Computed values

* ZrMoSe$_3$Te [P3m1], under an applied pressure of 2 GPa: HSE calculated band gap E$_g$ 0.00 eV
* CaZn$_3$W$_4$O$_{16}$ [P2]: GGA-PBEsol Hill shear modulus 42.72 GPa, Young's modulus E in the Hill approximation 116.2 GPa, Poisson's ratio (Voigt–Reuss–Hill average) 0.360, longitudinal sound velocity v$_l$ (polycrystalline) 5.123 km s⁻¹, v$_t$ (polycrystal) 2.394 km s⁻¹
* Ca$_2$CdO$_3$ [P$\bar{3}$m1]: LDA static ε$_r$ 15.0
* Sr2Ge4Sb3As [Cm]: r²SCAN E$_{form}$ -0.35 eV per atom
* Nb$_2$Ti$_2$CN$_3$ [P2/m]: GGA-PBEsol E$_{form}$ -1.32 eV per atom
* ZnS [P63mc], +1% uniaxial strain along [1-100]: GGA-PBEsol (remark: without LO-TO splitting) highest Γ-point phonon frequency 338 cm^-1 [experiment: unstrained ZnS (F-43m): highest zone-centre phonon 277 cm⁻¹ (Raman scattering at room temperature)]
* Ag$_2$HgGeTeS$_3$ [Cm]: MACE-MPA-0 (machine-learned potential) mean atomic volume 26.0 Å3/atom
* AlOCl [Pmmn]: M06-2X calculated band gap E$_g$ 10.14 eV
* CuAuSn [I4/mmm], +1.5% equibiaxial strain in (001), other strain components zero: HSE mean density of states in a window of roughly ±0.2 eV centred on E$_F$ 0.256 states/eV per atom, E$_{strain}$ 5.307 meV per atom, average of the two in-plane principal stresses (tension taken as positive) 2.930 GPa
* LuInC3N6 [No. 161]: r²SCAN hole effective mass (harmonic mean over directions) 1.312 m_e, Γ-point frequency of the computational cell's topmost phonon branch 2264 cm^-1, alloy formation enthalpy from the R$\bar{3}$c parent compounds Lu$_2$C$_3$N$_6$ and In$_2$C$_3$N$_6$ 7.623 meV per atom
* PtAu$_5$ [Cmmm]: r²SCAN E$_{form}$ 0.01 eV per atom
* Ba$_4$ZnBi$_5$ [C2/m]: optB88-vdW mean atomic volume 39.7 Å3/atom
* ScAgPtZn [F-43m]: LDA mean density of states in a window of roughly ±0.2 eV centred on E$_F$ 0.479 states/eV per atom, average Fermi velocity 6.559 10⁵ m/s
* Ag$_3$PS$_4$ [I$\bar{4}$2m]: GW (G0W0 from PBEsol) calculated band gap E$_g$ 1.86 eV [experiment: Ag3PS4 (Pmn21): band gap 2.43 eV (powder, diffuse reflectance)]
* WCu4 [R-3m]: PET-OMat-S (machine-learned potential) mean atomic volume 13.0 Å3/atom
* Zr5Ru3 [P4/mmm], on the lattice of Ti5Ru3: LDA mean density of states in a window of roughly ±0.2 eV centred on E$_F$ 0.521 states/eV per atom
* GeSiO$_3$ [R$\bar{3}$]: LDA (remark: doubtful: it relaxed to a cell whose proportions differ from the given one's by over 8%; without LO-TO splitting) highest Γ-point phonon frequency 785 cm^-1
* IrRh2Zn [I-4m2]: GGA-PBEsol elastic stiffness constant C$_{13}$ 211.5 GPa, elastic stiffness constant C$_{33}$ 366.4 GPa, elastic stiffness constant C$_{44}$ 154.6 GPa, direction-averaged Drude plasma frequency 4.765 eV, basal-plane Drude plasma energy ħω_p 5.251 eV, intraband plasma frequency ω$_p$ (E ∥ c) 3.599 eV
* WZ InP: GGA-PBEsol lowest zone-centre optic mode frequency (negative when imaginary) 50.16 cm^-1
* WTa$_2$Mo$_6$ [P$\bar{3}$1m]: EAM (force field) lowest zone-centre optic mode frequency (negative when imaginary) 89.87 cm^-1
* ScTiZr$_6$Cu$_4$ [I4mm]: AM05 (remark: doubtful: it includes the strain energy of another functional's geometry) E$_{form}$ -0.11 eV per atom
* NiPtSn2 [P-3m1]: SevenNet-0 (machine-learned potential) E$_{form}$ -0.44 eV per atom
* ScIr3 [Pm-3m], on the lattice of TiIr3: LDA lowest zone-centre optic mode frequency (negative when imaginary) 145.4 cm^-1
* CdPt$_5$P [P4/mmm]: GGA-PBEsol mean density of states in a window of roughly ±0.2 eV centred on E$_F$ 0.439 states/eV per atom